DFT results

## barium zirconate (BaZrO<sub>3</sub>) [I4/mcm, no. 140]
DFT (r2SCAN) results
E<sub>f</sub>: -3.60 eV/atom
observed: BaZrO3 (Pm-3m): formation enthalpy = -1780 kJ/mol (298 K, Barin's thermochemical tables)

## Mn<sub>2</sub>IrPt [C2/m, no. 12]
DFT (LDA) results
remark: not the ground state; doubtful: it includes the strain energy of another functional's geometry
E<sub>f</sub>: -0.10 eV/atom